Computed values

1. L21 InAu₂La: GGA-PBEsol electronic density of states near the Fermi level (within about 0.2 eV) 0.478 states/eV per atom, ⟨vF⟩ 7.467 10⁵ m/s
2. Sn₄GeSiO₈ (space group P3m1): mBJ (remark: doubtful) conduction-band effective mass 0.62 m0
3. Na₂SiO₃ (space group Cmc2₁): GGA-PBEsol calculated Eg^dir 4.189 eV
4. PbCaSn2O6 (space group P4/mmm), at 12 GPa: LDA calculated Eg^dir 2.562 eV
5. Mg5CuO6 (space group Cm): SevenNet-0 (machine-learned potential) volume per atom 11 A^3/atom
6. In₂PI (space group P3m1), pressurized to 1.5 GPa: PBE+D3(BJ) volume change -5.014 %
7. AgYOSe (space group R3m), pressurized to 16 GPa: GGA-PBEsol volume per atom 16 A^3/atom
8. Ta₂O₅ (space group Cmmm), [010] axis strained uniaxially by -1%: GGA-PBE lowest zone-center optical phonon frequency (negative if imaginary) -49.58 1/cm
9. YKSi₂O₆ (space group I4̄2m): MACE-MPA-0+D3(BJ) (machine-learned potential) (remark: without LO-TO splitting) highest Γ-point phonon frequency 877 1/cm
10. AlN (space group P6̄m2): LDA volume per atom 9 A^3/atom; vs experiment: AlN (P63mc): volume 10.43 Å³/atom (diffraction)
11. Cu₃TeS₃Cl (space group R3m): WC hole effective mass (harmonic mean over directions) 0.831 m0
12. Tl2ClI (space group R-3m): LDA volumetric mass density 7.033 g cm⁻³, avg. NN distance rNN 3.171 Å, lattice parameter along the a axis 4.619 Å, cell length c 21.89 Å, mean distance d_avg of the 6 nearest atoms from the Tl site 3.237 Å